Simulation summary

PBEsol0 gives F6 Li2 Mn1 (#136) a net magnetic moment μ of 0.33 μ_B/atom. DFT (LDA) gives a sheet of PbSnO2 (+1% uniaxial strain in its plane, at right angles to a shortest lattice vector) an average electron effective mass of 1.12 mₑ. DFT (PBE) gives N2 W1 (#194) (uniaxial [0001] strain of -2.4%) a cell length a of 2.954 Å, a length of lattice vector c of 7.608 Å, a calculated density of 12.23 g/cc, a nearest-neighbor distance averaged over all atoms of 1.622 Å, a minimum distance from W to its nearest neighbors of 2.090 Å and a longest W–X distance (X = first-shell neighbor) of 2.090 Å. When unstrained N2 W1 (phase not stated) is measured, the density is 7.7 g/cm³ (298 K). DFT (PBEsol) gives Ni1 Sb1 (#225) a formation energy of -0.03 eV/atom. Experiment gives Ni1 Sb1 (P63/mmc) a formation enthalpy of -68 kJ/mol. DFT (PBEsol) predicts that Ni2 Pd1 Pt1 Si4 (#6) (remark: doubtful: it includes the strain energy of another functional's geometry) has a formation energy of -0.59 eV/atom. DFT (PBE) gives monoclinic NaOH (P21/m) (-3% uniaxial strain along [100]) a mean ε_trans of 0.862 %. DFT (PBE) predicts that ilmenite-type MnSnO₃ (ε_biax = -2.25% in the (0001) plane) has an atomic volume of 12.1 Å³/atom. Experimentally, unstrained MnSnO3 (R-3) has a volume of 12.02 Å³/atom (diffraction). EAM (force field) predicts that Fe5 Ni1 (#65) (uniaxial [100] strain of -0.5%) has an atomic volume of 11.5 Å³/atom. DFT (PBEsol) predicts that ordered Si₀.₅Ge₀.₅O₂ (#65) (remark: doubtful: it includes the strain energy of another functional's geometry) has a formation energy of -2.24 eV/atom. DFT (PBE) predicts that Fe1 Hf1 N1 O1 (#160) has an electronic density of states near the Fermi level (within about 0.2 eV) of 0.497 states/eV per atom, a mean carrier speed at the Fermi energy of 1.996 10⁵ m/s, a spin polarization near E_F of -100 % and a max. atomic spin moment m_s of 2.733 Bohr magnetons. DFT (LDA) gives Ge1 Ni6 Si2 (#174) a calculated E_g of 0.00 eV. PET-OMat-S (machine-learned potential) gives a freestanding sheet of Hf2 Se8 Ta1 Zr1 (uniaxial strain ε_yy = +0.5%, y in-plane and ⊥ shortest lattice vector) an energy difference ΔE with respect to the unstrained lattice of 0.209 meV atom⁻¹ and a σ_2D (uniaxial, tensile positive) of 0.327 N/m. DFT (PBEsol) gives N2 Pb1 Ti1 (#129) ((100) in-plane biaxial strain of -3.6%, no out-of-plane cell relaxation) an energy difference ΔE with respect to the unstrained lattice of 37.04 meV atom⁻¹ and a half-trace of the in-plane stress tensor (compression negative) of -12.74 GPa. optB88-vdW predicts that ordered W₀.₅Mo₀.₅Se₂ (#187) has an atomic volume of 21.5 Å³/atom. DFT (PBEsol) predicts that Cd1 O1 (#225) (uniaxial [110] strain of +1.6%) has an energy difference ΔE with respect to the unstrained lattice of 1.261 meV atom⁻¹ and a σ (uniaxial, tension positive) of 1.930 GPa. vdW-DF-cx gives Hf3 N2 O3 (#63) a directionally averaged hole effective mass (harmonic mean) of 0.913 mₑ. PBE+D3(BJ) gives Mo2 O11 Ta2 (#166) (pressurized to 8 GPa) a lowest optical phonon frequency at Γ (imaginary shown as negative) of 37.41 1/cm. DFT (PBE) predicts that Ge1 In2 Na2 S6 (#9) (uniaxial [100] strain of +1.5%) (remark: doubtful) has a directionally averaged hole effective mass (harmonic mean) of 1.340 mₑ. SevenNet-l3i5 (machine-learned potential) predicts that Ge1 Hf1 O6 Si1 (#3) has an atomic volume of 18.3 Å³/atom. PBEsol+U gives La1 O3 Ti1 (#164) (pressurized to 10 GPa) a net magnetic moment μ of 0.20 μ_B/atom. Measurements on La1 O3 Ti1 (phase not stated) at ambient pressure find a saturation moment per atom of 0.0014 μB (4.2 K, weak ferromagnet). DFT (r2SCAN) predicts that a freestanding sheet of ordered W₀.₅Mo₀.₅O₂ has an electron affinity χ of 5.50 eV. PBE+D3(BJ) predicts that Mo1 Nb1 Se8 W2 (#25) (ε_biax = -1.5% in the (010) plane) has a cell length a of 3.267 Å, a b-axis length of 12.71 Å, a length of lattice vector c of 5.661 Å, a calculated density of 8.391 g/cc, a nearest-neighbor distance averaged over all atoms of 2.532 Å and a minimum distance from Mo to its nearest neighbors of 2.527 Å. DFT (PBE) predicts that CsRbH2 (P4/mmm) has a bulk modulus B_0 of 10 GPa. PET-OMat-S (machine-learned potential) gives Co8 Fe2 Mn1 Pt1 (#25) an arithmetic mean of the Voigt and Reuss shear moduli of 78.59 GPa and a modulus of elasticity (Hill average) of 198.8 GPa. DFT (LDA) predicts that ordered Cd₀.₅Hg₀.₅Te (#156) has a lowest optical phonon frequency at Γ (imaginary shown as negative) of 22.69 1/cm. PET-OMAD-S (machine-learned potential) gives ZrO2 (P42/nmc) an atomic volume of 11.1 Å³/atom. Experimentally, it has a volume of 11.16 Å³/atom (diffraction). r2SCAN+rVV10 predicts that C1 O1 Ru2 (#187) has an electronic density of states near the Fermi level (within about 0.2 eV) of 0.817 states/eV per atom. PBEsol+D3(BJ) gives Ge3N4 (I-43d) (remark: doubtful: it includes the strain energy of another functional's geometry) a ΔE relative to P63/m of 28.55 meV atom⁻¹. DFT (PBE) gives TiAgAl2 (P3m1) (on the lattice of TiNiAl2) a calculated E_g of 0.00 eV. DFT (PBEsol) predicts that RuCo3Si4 (R3) (+1% biaxial strain in the (0001) plane) has an atomic volume of 11.4 Å³/atom. DFT (PBEsol) gives Al1 Ga2 Sb3 (#8) (Imm2-ordered) a relative energy E_rel (reference: Cc ordering) of 0.046 meV atom⁻¹. DFT (PBEsol) gives Al1 Cu1 (#123) (ε_biax = +2.25% in the (001) plane) an electronic density of states near the Fermi level (within about 0.2 eV) of 0.313 states/eV per atom, a mean carrier speed at the Fermi energy of 9.031 10⁵ m/s and a half-trace of the in-plane stress tensor (compression negative) of 2.938 GPa.